First-principles data

compound & space group & system & theory & remark & result & experiment \\
\hline
Ti2CoGa & F-43m & - & GGA-PBEsol & - & density of states within about 0.2 eV of the Fermi level 0.897 states/eV per atom; mean Fermi velocity 1.493 10⁵ m/s; spin polarisation near the Fermi level 97.87 %; largest spin moment on one atom 1.096 μB & - \\
Sr2BiNbO6 & R-3 & on the lattice of Ba2BiNbO6 & r²SCAN & without LO-TO splitting & top optical phonon 696 cm⁻¹ & - \\
GeSn5C2 & Pmm2 & - & PET-MAD-S 1.6 (machine-learned potential) & - & lowest optical phonon at the zone centre (negative if imaginary) 32.55 cm⁻¹ & - \\
BaAl2Si2 & I4/mmm & - & TM & - & density of states within about 0.2 eV of the Fermi level 0.228 states/eV per atom & - \\
BaSr2CaSe4 & P2/m & -3% uniaxial strain along [100] & r²SCAN & - & volume 31 Å³ per atom & - \\
Cu2InGaO4 & Pmma & - & r²SCAN & doubtful & hole mass (harmonic mean over directions) 2.983 m_e & - \\
LiIr & P-6m2 & - & GGA-PBEsol & - & resistivity times mean free path, ρλ (along c) 878.9 10⁻¹⁶ Ω m² & - \\
ZrHfGe2Sb2 & P4mm & - & r²SCAN & - & energy of formation -0.6 eV per atom & - \\
D022 VPt3 & - & +3% biaxial strain in the (100) plane & MACE-MPA-0 (machine-learned potential) & - & energy relative to the unstrained cell 23.21 meV/atom; mean in-plane stress, positive in tension 7.578 GPa & - \\
ScPdGa & P-6m2 & - & DFT-LDA & - & energy of formation -0.9 eV per atom & - \\
CaRu2GeAs & I4mm & +0.5% biaxial strain in the (100) plane & HSE & - & volume 18 Å³ per atom & - \\
Nb2RuAg & P4/mmm & - & HSE & - & theoretical band gap 0.0 eV & - \\
K2Cd2OSe2 & C2/m & - & HSE & - & energy of formation -1.1 eV per atom & - \\
wolframite-type GaTaO4 & P2/c & -2.4% biaxial strain in the (001) plane & MACE-MPA-0+D3(BJ) (machine-learned potential) & without LO-TO splitting & top optical phonon 848 cm⁻¹ & - \\
Mg2La2CuAgP4 & Cm & - & HSE12 & - & theoretical smallest direct gap 1.378 eV & - \\
VNb3 & Fm-3m & - & vdW-DF-cx & - & volume 17 Å³ per atom & - \\
Li2Ca2SbBi & P-6m2 & - & r²SCAN+D4 & - & mean electron mass 0.41 electron masses & - \\
MgZn3Se2Te2 & P3m1 & - & r²SCAN+D3(BJ) & - & hole mass (harmonic mean over directions) 0.359 m_e & - \\
CsAgPo & P4/nmm & +3% biaxial strain in the (001) plane & r²SCAN & without LO-TO splitting & top optical phonon 79 cm⁻¹ & - \\
cadmium tetraphosphide (CdP4) & P21/c & - & DFT-LDA & without LO-TO splitting & top optical phonon 472 cm⁻¹ & - \\
RbK2NaBr4 & P2/m & +3% biaxial strain in the (001) plane, other dimensions held & DFT-LDA & - & theoretical band gap 3.6 eV & - \\
Sb4SSeTe4 & Pm & - & DFT-LDA & - & energy of formation -0.1 eV per atom & - \\
1T-platinum(IV) sulfide & - & - & SevenNet-0+D3(BJ) (machine-learned potential) & - & volume 17 Å³ per atom & volume 18.26 Å³/atom (diffraction) \\
Mo10AlSn & C2/m & - & r²SCAN+D3(BJ)-ATM & - & energy of formation 0.1 eV per atom & - \\
TiSTe & P3m1 & - & rVV10 & - & density of states within about 0.2 eV of the Fermi level 0.602 states/eV per atom & - \\
ZrTi2Nb6 & Fmmm & - & PET-OMat-S (machine-learned potential) & - & energy of formation 0.1 eV per atom & - \\
Hf2BSe & R3m & on the lattice of Hf2CSe & TM & - & density of states within about 0.2 eV of the Fermi level 0.407 states/eV per atom; mean Fermi velocity 4.492 10⁵ m/s & - \\
M'-gadolinium tantalate & - & - & HSE & - & volume 13 Å³ per atom & volume 12.61 Å³/atom (diffraction) \\
titania(B) & C2/m & +1.5% uniaxial strain along [001] & r²SCAN & - & longest distance from O to its first shell of neighbours 2.160 Å; mean transverse strain -0.466 % & - \\
Ti2CuAl & Pmmm & - & GGA-PBEsol & - & resistivity at 300 K 25 μΩ cm & - \\
Ca2Zn2GeSn & P-6m2 & - & GGA-PBEsol & - & energy of formation -0.5 eV per atom & - \\
AgCuAl4 & P4/mcc & - & rev-vdW-DF2 & - & density of states within about 0.4 eV of the Fermi level 0.322 states/eV per atom & - \\